Simulation summary

BaMg₂Ag₄ (space group No. 139), neutral hydrogen interstitial (Hᵢ), simulation box of 28 atoms by hybrid DFT (HSE06) -> density of electronic states g(E) within roughly 0.4 eV on either side of the Fermi level 0.327 states/eV per atom
Sc₅O₂ (space group No. 15) by hybrid DFT (HSE06) -> ΔEf -1.70 eV/atom
Ba₂LaRuO₆ (space group No. 225) by DFT (r2SCAN) (remark: not the ground state) -> average volume per atom 15.8 Å^3/atom [observed: Ba2LaRuO6 (P-1): volume 15.59 Å³/atom (diffraction)]
TiNbMo₂N₄ (space group No. 187), (112̄0) surface, thickness t = 4.3 Å by r2SCAN+SOC -> E_surf 2.75 J m-2
Cs₂CuAs (space group No. 63) by PET-MAD-S 1.6 (machine-learned potential) -> K0 17 GPa
IrRh₄ (space group No. 166) by PET-OMAD-S (machine-learned potential) -> K0 295 GPa
SnGeO₃ (space group No. 148) by rev-vdW-DF2 -> ΔEf -1.54 eV/atom
Cd₅ZnS₃Se₃ (space group No. 8) by MN12-SX -> calculated widest band gap in the vicinity of the Fermi level 1.735 eV, calculated HOMO-LUMO energy gap ΔEHL 1.735 eV
HfNbTi₂O₈ (space group No. 71), neutral oxygen vacancy defect (Vac_O) (next to 1 Nb and 2 Ti), supercell size: 36 atoms, reference: pure elements by DFT (PBEsol) (remark: doubtful) -> defect formation energy 5.84 eV
Mg₃TiNi₄ (space group No. 123), iron-on-nickel substitution (Fe_Ni) (9-fold site), on 1 of 16 sublattice sites by DFT (PBEsol) (remark: doubtful) -> substitution energy 0.30 eV
Rh3Sn4 (space group R-3m), (10-11) surface, 3.5 Å film by DFT (PBEsol) -> E_vac − EF 4.49 eV
ordered Mg₀.₅Zn₀.₅O (space group No. 122), manganese-on-zinc substitution (Mn_Zn), (001)-oriented, in-plane biaxial strain of +0.75%, 1 of 8 sites doped by DFT (PBEsol) -> substitution energy 0.48 eV
Ba₂Ca₃Ag₂ (space group No. 12), (001) surface, thickness t = 8.8 Å by DFT (PBEsol) -> E_surf 0.51 J m-2
Ca₄BiTe₂I (space group No. 139), (100) surface, thickness t = 6.3 Å by DFT (r2SCAN) -> ionization potential 4.45 eV
Ag2HgGeSTe3 (space group Cm), Se substituting for S, 1 in 4 by DFT-LDA (remark: doubtful: it includes the strain energy of another functional's geometry) -> substitution energy 0.25 eV
niobium(IV) selenide (space group No. 194), platinum-on-niobium substitution (Pt_Nb) (site 2 of 2), on 1 of 16 sublattice sites by rev-vdW-DF2 (remark: doubtful: the cells may differ in a second way, such as a distortion that only some of them made, so their differences needn't come from the stated change) -> density of electronic states g(E) within roughly 0.4 eV on either side of the Fermi level 0.524 states/eV per atom
BeZnS2 (space group Pmn21), (010) surface, 14.5 Å film by SCAN -> ionization potential 6.24 eV
Ti₂Se (space group No. 12) by DFT (r2SCAN) -> average volume per atom 18.2 Å^3/atom [observed: Ti2Se (Pnnm): volume 16.46 Å³/atom (diffraction)]
La₂RuPd (space group No. 225), (110) surface, thickness t = 12.6 Å by mBEEF -> E_vac − EF 3.04 eV
cobalt phosphosulphide (space group No. 31), (010) surface, thickness t = 8.7 Å by r2SCAN+rVV10 -> E_surf 1.91 J m-2
Ta₃Mo₂ (space group No. 139), vanadium-on-molybdenum substitution, on 1 of 10 sublattice sites by DFT-LDA -> density of electronic states g(E) within roughly 0.4 eV on either side of the Fermi level 0.956 states/eV per atom
Sr₂LaCoMnO₇ (space group No. 107), nitrogen-on-oxygen substitution (N_O) (next to 1 Co and 1 Mn), on 1 of 28 sublattice sites by hybrid DFT (HSE06) (remark: doubtful: it includes the strain energy of another functional's geometry) -> substitution energy 4.94 eV
V₂Pd₃ (space group No. 139), (110) surface, thickness t = 5.7 Å by DFT (r2SCAN) -> density of electronic states g(E) within roughly 0.2 eV on either side of the Fermi level 1.108 states/eV per atom
CdZn₅SeTe₅ (space group No. 8), neutral interstitial selenium (Seᵢ), simulation box of 36 atoms by revPBE0 -> calculated widest band gap in the vicinity of the Fermi level 2.941 eV, calculated HOMO-LUMO energy gap ΔEHL 2.941 eV